Experimentally, CuI (F-43m) has an ionisation energy of 6 eV (photoemission threshold). Calculations on a two-dimensional structure of CuI in P3m1 (4 layers) with PBE+D3(BJ) (remark: doubtful) yield a valence band maximum below the vacuum level of 4.7 eV. Calculations on a (110) slab of BrCs2I in P4/mmm (9.3 Å film) with r2SCAN meta-GGA yield a valence band maximum below the vacuum level of 5.3 eV. As measured, GeS (orthorhombic (GeS-type, Pnma)) has an ionisation energy of 5.7 eV (photoemission). Calculations on a two-dimensional structure of orthorhombic GeS in Pnma (1 layer) with DFT-LDA yield a valence band maximum below the vacuum level of 5.1 eV. Calculations on a two-dimensional structure of MoSeTe with r²SCAN+rVV10 (remark: doubtful) yield a valence band maximum below the vacuum level of 5.8 eV. In the lab, PbS (Fm-3m) shows an ionisation energy of 5 eV (photoemission threshold). With HSE06@PBE, we obtain for the (001) surface of galena (PbS) in Fm-3m (8.9 Å film) a valence band maximum below the vacuum level of 4.7 eV. When the (111) surface of Cu2O (Pn-3m) is measured, the ionisation energy is 5.78 eV ((111) face, 90 K, 6 eV laser photoemission). With vdW-DF-C09, we obtain for the (111) surface of Cu2O in Pn-3m (9.8 Å film) a valence band maximum below the vacuum level of 5.0 eV. Experiment gives AlN (P63mc) an ionisation energy of 9.5 eV (air-exposed epitaxial film, unchanged after sputter and anneal, synchrotron ARUPS). Calculations on a (110) slab of AlN in F-43m (7.8 Å film) with RPBE yield a valence band maximum below the vacuum level of 5.4 eV. Calculations on a two-dimensional structure of MoS6W2 in Cm (1 layer) with DFT (PBE) yield a valence band maximum below the vacuum level of 5.7 eV. With PBEsol0, we obtain for the neutral oxygen vacancy (site 3 of 4) in a sheet of O5S3W4 (36-atom cell) (remark: doubtful) a valence band maximum below the vacuum level of 6.0 eV. Calculations on a slab model of the (10-10) surface of CdSe (about 15 Å thick) with HSE06 hybrid DFT yield a valence band maximum below the vacuum level of 6.2 eV. Calculations on a (11-20) slab of LuNi3Sb3Y2 in P3m1 (9.0 Å film) with HSE06 hybrid DFT yield a valence band maximum below the vacuum level of 3.7 eV. Calculations on a (001) slab of GeHfO4 in I41/a (10.6 Å film) with DFT (PBE) yield a valence band maximum below the vacuum level of 7.5 eV. With DFT (PBEsol), we obtain for a (11-20) slab of As2In5Sb3 in R3m (9.0 Å film) a valence band maximum below the vacuum level of 4.7 eV. Calculations on a neutral Se vacancy in a sheet of CdSbSe3 (30-atom cell) with DFT (PBE) (remark: doubtful) yield a valence band maximum below the vacuum level of 5.6 eV. Calculations on the (010) surface of Ga4PAsSb2 in Cm (8.3 Å film) with RPBE yield a valence band maximum below the vacuum level of 4.6 eV. Experimentally, O2Si (amorphous) has an ionisation energy of 9.4 eV. Calculations on a (0001) slab of alpha-quartz O2Si in P3121 (7.3 Å film) with DFT (PBE) yield a valence band maximum below the vacuum level of 8.4 eV. Calculations on a (010) slab of Pb5SSe2Te2 in R3m (6.6 Å film) with DFT-LDA yield a valence band maximum below the vacuum level of 4.8 eV. With vdW-DF2, we obtain for a (11-20) slab of Ga2NP in P3m1 (7.1 Å film) a valence band maximum below the vacuum level of 5.6 eV. When BrCs (Pm-3m) is measured, the ionisation energy is 7.29 eV (photoelectric threshold). Calculations on a (001) slab of NaCl-type BrCs (10.8 Å film) with revPBE+D3(BJ) yield a valence band maximum below the vacuum level of 5.5 eV. Calculations on a two-dimensional structure of GaInS2 with DFT-LDA (remark: doubtful) yield a valence band maximum below the vacuum level of 6.6 eV. With PBE+D3(BJ), we obtain for a two-dimensional structure of 4H-I2Pb in P63mc (1 layer) a valence band maximum below the vacuum level of 6.3 eV. With r2SCAN meta-GGA, we obtain for a (110) slab of AgInTe2 in I-42d (4.6 Å film) a valence band maximum below the vacuum level of 5.6 eV. With vdW-DF-cx, we obtain for a (11-20) slab of Al4As2PSb in P3m1 (8.2 Å film) a valence band maximum below the vacuum level of 5.1 eV. Calculations on a slab model of the (110) surface of AlAs (about 14 Å thick) with DFT (PBEsol) yield a valence band maximum below the vacuum level of 5.4 eV.